Computed values

At the PET-OMat-S (machine-learned potential) level, ZnTl2 (I4/mcm, #140) shows a volume of 26.1 Å³ per atom.
At the r²SCAN level, AcGaF6 (R-3m, #166) (P = 4 GPa) shows a volume of 12.4 Å³ per atom.
When unstrained Ti2Pd (I4/mmm) is measured, the volume is 16.00 Å³/atom (diffraction). At the HSE06 level, C11b Ti2Pd (-1.5% (100) biaxial strain) shows a volume of 15.6 Å³ per atom.
At the HSE06 level, ordered LiI0.25Cl0.25Br0.5 (I-4, #82) shows a volume of 25.6 Å³ per atom.
At the r2SCAN+rVV10 level, SnZnSeTe (P63mc) shows a volume of 29.7 Å³ per atom.
According to LDA, PdAg7 (Fm-3m, #225) has a volume of 15.8 Å³ per atom.
At the LDA level, ordered GeS0.5Se0.5Te (Imm2, #44) shows a volume of 23.2 Å³ per atom.
In the lab, ScVO4 (I41/amd) shows a volume of 11.72 Å³/atom (diffraction). According to PET-MAD-S 1.6+D3(BJ) (machine-learned potential), ScVO4 (Cmcm, #63) has a volume of 12.9 Å³ per atom.
At the r²SCAN level, VCrPt4 (Pmmm, #47) (-1.5% uniaxial strain parallel to [010]) (remark: doubtful) shows a volume of 14.6 Å³ per atom.
According to PBEsol, SrCa2SnO (P4/mmm, #123) has a volume of 23.5 Å³ per atom.
According to LDA, ordered Cd0.2Zn0.8S (R3m, #160) has a volume of 19.7 Å³ per atom.
At the PBEsol level, SrScPt2Zn (I-4m2) shows a volume of 20.7 Å³ per atom.
According to PBEsol, Cs2TeO4 (I4/mmm, #139) has a volume of 18.0 Å³ per atom.
In experiments on TiCu2Al (Fm-3m), the volume is 13.66 Å³/atom (diffraction). At the PET-OMAD-S (machine-learned potential) level, TiCu2Al (P4/mmm, #123) shows a volume of 13.5 Å³ per atom.
At the PET-OMat-S (machine-learned potential) level, Sc2VPd3 (P2/m, #10) shows a volume of 17.3 Å³ per atom.
According to r²SCAN, YPdGa2Al4 (P4/mmm) has a volume of 18.1 Å³ per atom.